Lattice constant c, by material and method

HfRhGa (P-62m). Experiment gives 3.296 Å (Fe2P type) and 3.28 Å (X-ray diffraction). Calculations give 3.238 Å with r2SCAN and 3.277 Å with PBE.

NiSnF6 (R-3). In the lab it is 13.763 Å (diffraction) and 13.76 Å (powder, uncertain last digit). Calculations give 13.84 Å with r2SCAN and 13.77 Å with HSE06.

YFe3 (R-3m). Measurements give 24.6 Å (PuNi3 type). Calculations give 24.26 Å with PBE, 24.36 Å with r2SCAN and 24.85 Å with HSE06.

UCuPO (P4/nmm). Experiment gives 8.233 Å, 8.225 Å (153 K, diffraction) and 8.225 Å (single crystal, 153 K, single-crystal X-ray diffraction). Calculations give 8.141 Å with PBEsol.

N-melilite (Y2Si3N4O3). Experiment gives 4.908 Å (melilite (akermanite type)), 4.911 Å (time-of-flight neutron powder diffraction) and 4.92 Å. Calculations give 4.94 Å with PBE and 4.883 Å with PBEsol.

SmCo9Si4 (I4/mcm). Experiment gives 11.503 Å (polycrystal, 295 K, powder X-ray diffraction). Calculations give 11.45 Å with PBE.

Bi3Se4 (R-3m). In the lab it is 40.4 Å (powder XRD). Calculations give 36.73 Å with PBE+D3(BJ), 37.76 Å with r²SCAN+D3(BJ) and 37.72 Å with r²SCAN+rVV10.

LuTlSe2 (R-3m). Experiment gives 23.177 Å (powder XRD). Calculations give 23.28 Å with r2SCAN and 22.91 Å with PBEsol.

ilmenite-type MnSnO3. In the lab it is 14.505 Å (diffraction). Calculations give 14.65 Å with PBE, 14.4 Å with PBEsol and 14.49 Å with r2SCAN.

Rb2MnCl4 (I4/mmm). Measurements give 16.18 Å (K2NiF4 type, X-ray powder diffraction). Calculations give 15.99 Å with PBEsol and 16.28 Å with HSE06.

BaCu2SnS4 (P3121). In the lab it is 15.788 Å (single crystal, 296 K, single-crystal X-ray diffraction). Calculations give 15.71 Å with r2SCAN.

Sr3Au2 (R-3). Measurements give 18.36 Å (diffraction). Calculations give 18.52 Å with r2SCAN and 18.62 Å with PBE.